Formula; Symmetry; lab value; Theory; Volume per atom [Å3/atom]
LaRh3B; Pm-3m, cubic; volume 15.27 Å³/atom (diffraction); r2SCAN meta-GGA; 15.4